- PdIn2GeS4 (P1): HSE06 calculated Eg^dir 1.75 eV
- Be2MoO4 (Pnma): HSE06 calculated Eg^dir 2.13 eV
- Be3SiAs2Se2 (Pmc21): HSE06 calculated Eg^dir 2.04 eV, calculated band gap with SOC 1.98 eV
- CrKr2F10 (R-3m): r2SCANh calculated Eg^dir 1.96 eV, calculated band gap with SOC 1.88 eV, mass per unit volume 2.81 g/cm^3, formation energy with respect to competing phases 30 meV/atom
- cesium aluminate (Fd-3m): r2SCAN0 calculated Eg^dir 7.58 eV, mass per unit volume 4.83 g/cm^3, formation energy with respect to competing phases -166 meV/atom
- SrYbHf2O6 (Pmn21): HSE06 calculated Eg^dir 2.27 eV, calculated band gap with SOC 1.63 eV
- CdZnSn2Sb4 (I-4): HSE06 calculated Eg^dir 0.36 eV
- vanadium pentoxide (Pnma): HSE06 calculated Eg^dir 3.72 eV [measured: V2O5 (Pmmn): smallest direct gap = 2.3 eV (powder, diffuse reflectance)]
- Au3InO6 (R-3): HSE06 calculated Eg^dir 0.82 eV
- KTaSi2O7 (P4bm): HSE06 calculated Eg^dir 5.77 eV, calculated band gap with SOC 5.65 eV
- germanium selenide (P6_3mc): HSEsol calculated Eg^dir 2.54 eV, calculated band gap with SOC 2.04 eV, mass per unit volume 3.96 g/cm^3, formation energy with respect to competing phases 108 meV/atom [measured: GeSe (Pnma): smallest direct gap = 1.15 eV (single crystal, room-temperature absorption), band gap = 1.08 eV (indirect); GeSe (orthorhombic, Pnma): density = 5.6 g/cm³ (298 K)]
- Li2MgF4 (R-3m): HSE06 calculated Eg^dir 8.26 eV
- Ag2Zn2Se3 (I-4m2): HSE06 calculated Eg^dir 0.78 eV
- Rb2BiSbF8 (P21): HSE06 calculated Eg^dir 5.84 eV
- RbCo5S8 (C2/m): HSE06 calculated Eg^dir 1.65 eV
- TiPdPb (F-43m): r2SCANh calculated Eg^dir 1.61 eV, mass per unit volume 9.86 g/cm^3, formation energy with respect to competing phases -31 meV/atom